Computed values

1. KHO (P2₁/c, no. 14): hybrid DFT (HSE06) lattice parameter along the a axis 5.736 Å, b-axis length 3.960 Å, c-axis length 7.930 Å; vs observed: a = 5.947 Å (77 K, neutron powder diffraction, on the paper's own axes)
2. Sn₃Ge₄C (R3m, no. 160): MACE-MPA-0 (machine-learned potential) E_f 0.29 eV/atom
3. B3 ZnO, palladium substitutional on zinc (PdZn), 1 out of 16: DFT (r2SCAN) total magnetic moment per cell 2.031 Bohr magnetons, largest single-site spin moment (m_max) 1.140 Bohr magnetons
4. Ni₂BiS (Pmma, no. 51): vdW-DF2 DOS near E_F (about ±0.2 eV) 0.595 states/eV per atom
5. LaYFe₂CGe₂(010) (Cm, no. 8), 4.0 Å thick film: DFT (r2SCAN) surface formation energy 1.75 J m⁻²
6. tetragonal Ru₂Ge₃, silver substitutional on ruthenium (AgRu) (site 1 of 3), 1 out of 16: PET-OMat-S (machine-learned potential) substitution energy E_sub 2.47 eV
7. Ag₂RhCl₆ (R3̄, no. 148), sheet, 1 ML: HSE06+D3(BJ) calculated VBM–CBM gap 0.00 eV
8. InFe₂Co₉N₃ (P3̄m1, no. 164): MACE-MPA-0 (machine-learned potential) transverse sound velocity v_t of the polycrystalline aggregate 3.267 km s⁻¹, Θ_D (elastic) 494.5 K